First-principles data

- Au₅Li in P4/mmm: MACE-MPA-0 (machine-learned potential) (remark: without LO-TO splitting) highest Γ-point phonon frequency 350 1/cm
- SrAl₂S₄ (strontium thioaluminate) in I422, under biaxial strain of -0.8% in the (110) plane: r²SCAN lowest ω_opt(Γ) (< 0 if imaginary) 63.19 1/cm, average electronic part of the relative permittivity 4.252, n_avg (long-wavelength limit, mean over directions) 2.062
- BaAg₂AlS₄ in I222: r²SCAN (remark: doubtful) electron-phonon resistivity at 300 K 239 μΩ·cm
- Mg₂GeSiAs₄ in I4̄: PET-OMat-S (machine-learned potential) cell volume per atom 25 Å3/atom
- SnPtS₂Se₂ in C2/m, under uniaxial strain of +0.8% in the [001] direction: PBE0 theoretical bandgap energy 1.7 eV
- TiNi₂P₂ in P3̄m1: r²SCAN cell volume per atom 13 Å3/atom
- CsK₄CuO₂Se in P4/mmm, under uniaxial strain of +0.75% in the [001] direction: PBEsol (remark: doubtful) average electronic part of the relative permittivity 3.473, n_avg (long-wavelength limit, mean over directions) 1.864
- Rb₅CuSbAs in R3m: optPBE-vdW cell volume per atom 38 Å3/atom
- P2Te2SeS in P-1: r²SCAN bulk elastic modulus 10 GPa
- Ag2MgGeSe2Te2 in C2: PBEsol θD from the mean sound velocity 173.8 K
- HfZrN₂O in I4mm, under uniaxial strain of +1.5% in the [110] direction: r²SCAN a 4.029 Å, c 10.86 Å, density ρ 5.909 g/cm³, average nearest-neighbour interatomic distance 2.025 Å, distance from hafnium to the closest atom in its first coordination shell 1.934 Å, maximum first-shell bond length around hafnium 2.146 Å
- Ba2TlVO6 in I4/m: r²SCAN (remark: doubtful) cell volume per atom 14 Å3/atom
- Zr₂TiAu in P4/mmm, under biaxial strain of +1.6% in the (100) plane: optB86b-vdW theoretical bandgap energy 0.0 eV
- Mo₂SeTe₃ in Pm, under uniaxial strain of +3% in the [100] direction: r2SCAN+D3(BJ) maximum first-shell bond length around selenium 2.532 Å, mean transverse strain ε_trans -1.324 %
- Ag2HgGeS4 in I-42m: HSE06 lowest ω_opt(Γ) (< 0 if imaginary) 30.04 1/cm
- tetragonal diplatinum silicide: r²SCAN cell volume per atom 14 Å3/atom [experiment: volume 15.49 Å³/atom (diffraction)]